{"formula": "hexagonal NbIrCo", "sg": "P63/mmc, no. 194", "xc": "r²SCAN+SOC", "V/N [A^3/atom]": 13.8}
{"formula": "Y2IrSi", "sg": "Amm2", "xc": "r²SCAN+SOC", "V/N [A^3/atom]": 22.0}
{"formula": "orthorhombic SrLaKSSe2", "sg": "Cmcm, no. 63", "xc": "DFT (PBEsol)", "V/N [A^3/atom]": 59.3}
{"formula": "tetragonal Zr4PdAg3", "sg": "P4/mmm, no. 123", "xc": "MACE-MPA-0 (machine-learned potential)", "V/N [A^3/atom]": 19.7}
{"formula": "rhombohedral Sn4PbSeTe4", "sg": "R3m, no. 160", "xc": "SevenNet-0 (machine-learned potential)", "V/N [A^3/atom]": 32.4}
{"formula": "hexagonal AuCuIn2O4", "sg": "P-6m2, no. 187", "case": "P = 4 GPa", "xc": "DFT (PBEsol)", "V/N [A^3/atom]": 13.7}
{"formula": "monoclinic BaSiSe3", "sg": "C2/m, no. 12", "xc": "r2SCAN meta-GGA", "V/N [A^3/atom]": 29.2}
{"formula": "tetragonal NaLiIn2Se4", "sg": "I-4, no. 82", "xc": "PET-OMAD-S+D3(BJ) (machine-learned potential)", "V/N [A^3/atom]": 27.0}
{"formula": "cubic BNbO4", "sg": "F-43m, no. 216", "case": "-1% (001) biaxial strain", "xc": "r²SCAN+D3(BJ)", "V/N [A^3/atom]": 18.1, "experiment": "unstrained BNbO4 (I41/amd): volume = 8.81 Å³/atom (diffraction)"}
{"formula": "cubic VMn2Al", "sg": "Fm-3m, no. 225", "xc": "r²SCAN+rVV10", "remark": "doubtful", "V/N [A^3/atom]": 13.7}
{"formula": "rhombohedral barium hexafluorogermanate (BaGeF6)", "sg": "R-3m, no. 166", "xc": "r2SCAN meta-GGA", "V/N [A^3/atom]": 13.8, "experiment": "volume = 13.63 Å³/atom (diffraction)"}
{"formula": "monoclinic Bi2Se2IBr", "sg": "Pm, no. 6", "case": "+0.8% [001] uniaxial strain", "xc": "r²SCAN+D3(BJ)", "V/N [A^3/atom]": 34.1}
{"formula": "In3AlP2Sb2", "sg": "Cmm2", "xc": "DFT (PBEsol)", "V/N [A^3/atom]": 28.3}
{"formula": "rhombohedral CaZn2Si", "sg": "R-3m, no. 166", "xc": "r2SCAN meta-GGA", "V/N [A^3/atom]": 20.0}
{"formula": "trigonal CsLiCdO2", "sg": "P3m1, no. 156", "xc": "r2SCAN meta-GGA", "V/N [A^3/atom]": 16.9}
{"formula": "rhombohedral TlGaSSe", "sg": "R3m, no. 160", "xc": "r²SCAN+D3(BJ)", "V/N [A^3/atom]": 25.6}